Simulation summary

r2SCAN+D3(BJ) gives Cd2MgBeSe4 (P-42m) a mean atomic volume of 24 A^3/atom.

r2SCAN gives Ga2CuPdHf (I-4m2) a density of 10.18 g/cm3, an avg. NN distance rNN of 2.516 Å, a cell parameter a of 3.827 Å, a unit-cell edge length c of 10.87 Å and an average distance from the Ga site to its 5 nearest neighbors of 2.435 Å.

rev-vdW-DF2 gives InAlZn4La6 (I4/mmm) a theoretical Eg of 0.0 eV.

LDA (VWN) predicts that GaInScN3 (P3m1) has a me* of 0.35 mₑ.

PBEsol predicts that Sc3As2Se (Immm) has a formation energy per atom of -1.6 eV/atom.

PET-OMAD-S (machine-learned potential) gives Al5Nb (R-3c) a bulk modulus of 101 GPa.

sX-LDA gives Cd2K2OSe2 (C2/m) (+3% equibiaxial strain in (010)) a mean atomic volume of 25 A^3/atom.

PBEsol gives Cu3HgPd2 (P4/mmm) a mean atomic volume of 14 A^3/atom.

RPA@r2SCAN gives Cu3PS4 (I-42m) a formation energy per atom of -0.4 eV/atom.

r2SCANh predicts that GaRbTe2 (I4/mcm) has a mean atomic volume of 35 A^3/atom.

ωB97X predicts that BeHgZnS3 (Imm2) (-0.75% biaxial strain in the (100) plane) has a theoretical Eg of 7.2 eV.

TPSSh predicts that Nb2HfO7 (Pa-3) (under 6 GPa pressure) has a theoretical lowest direct band-gap energy E_dir of 5.264 eV.

CHGNet 0.3.0 (machine-learned potential) predicts that TaFeF6 (Fm-3m) ([001] axis strained uniaxially by -1%) has an E_strain of 0.357 meV per atom and an applied uniaxial stress (σ > 0 for tension) of -0.772 GPa.

rVV10 gives N (C2221) (at 3 GPa) a mean atomic volume of 15 A^3/atom.

HSEsol gives ZnAu2Pd (I-4m2) a density of states N(E) averaged over approximately EF ± 0.2 eV of 0.200 states/eV per atom and a mean Fermi speed of 13.31 10⁵ m/s.

r2SCAN predicts that PbCsBr3 (Cmcm) ((010)-plane biaxial strain: +3.6%, cell clamped out of plane) has an E_strain of 13.45 meV per atom and an average of the two in-plane principal stresses (tension taken as positive) of 1.410 GPa.

PBEsol gives GaIn2N3 (P-3m1) ([0001] axis strained uniaxially by -1.5%) a lowest ω_opt(Γ) (< 0 if imaginary) of 109.0 1/cm, a lattice thermal conductivity (κxx + κyy + κzz)/3 at 300 K of 4.113 W m⁻¹ K⁻¹, a lattice thermal conductivity κ⊥ (normal to c) at 300 K of 3.938 W m⁻¹ K⁻¹, a lattice thermal conductivity parallel to c (300 K) of 4.461 W m⁻¹ K⁻¹ and a κl,avg (300 K, no isotope scattering) of 4.117 W m⁻¹ K⁻¹.

SevenNet-l3i5 (machine-learned potential) gives Cu8Ni2IrCo (I4/mmm) a bulk modulus of 165 GPa.

r2SCAN+SOC gives GaZnTiHf (I-4m2) a theoretical Eg of 0.0 eV.

r2SCAN0 gives GaAlSrB2O7 (R3) (-1.5% equibiaxial strain in (0001)) a mean atomic volume of 14 A^3/atom.

PBEsol predicts that Al5P4Sb (Cm) has a theoretical lowest direct band-gap energy E_dir of 0.695 eV.

r2SCAN gives zincblende GaAs (F-43m) (-1% equibiaxial strain in (110)) a mean atomic volume of 22 A^3/atom. Experimentally, unstrained GaAs (F-43m) has a volume of 22.59 Å³/atom (diffraction).

PBEsol+D3(BJ)-ATM predicts that vacancy-ordered double perovskite Cs2ZrBr6 (Fm-3m) has a mean atomic volume of 32 A^3/atom.

LDA predicts that Ga5P3Se3 (Pmm2) has a mean atomic volume of 22 A^3/atom.

PBEsol gives RhCsSe2 (P-3m1) (remark: without LO-TO splitting) a highest Γ-point phonon frequency of 232 1/cm.

MS-B86bl predicts that Mn (R-3m) (-1% biaxial strain in the (0001) plane) has a density of states N(E) averaged over approximately EF ± 0.2 eV of 1.284 states/eV per atom, a mean Fermi speed of 3.017 10⁵ m/s, an E_strain of 5.012 meV per atom and an average of the two in-plane principal stresses (tension taken as positive) of -6.046 GPa.

r2SCAN+rVV10 predicts that PbHgCu2S4 (I-42m) ((001)-plane biaxial strain: +2%, cell clamped out of plane) has a density of states N(E) averaged over approximately EF ± 0.2 eV of 0.272 states/eV per atom, an E_strain of 7.447 meV per atom and an average of the two in-plane principal stresses (tension taken as positive) of 2.637 GPa.

PBEsol predicts that BiLaNa2Te4 (P2/m) has a θD from the mean sound velocity of 172.3 K.

PBEsol gives RhNaTe2 (R-3m) a formation energy per atom of -0.5 eV/atom.

r2SCAN gives Ni6VTiSc4 (C2/m) (under 15 GPa pressure) (remark: without LO-TO splitting) a highest Γ-point phonon frequency of 325 1/cm.

TM gives Ru2HfSi2 (I4/mmm) a mean atomic volume of 15 A^3/atom.

PBEsol gives Al5Ba (P6/mmm) (at the lattice parameters of BaGa5) a bulk resistivity at room temperature of 21 μΩ·cm.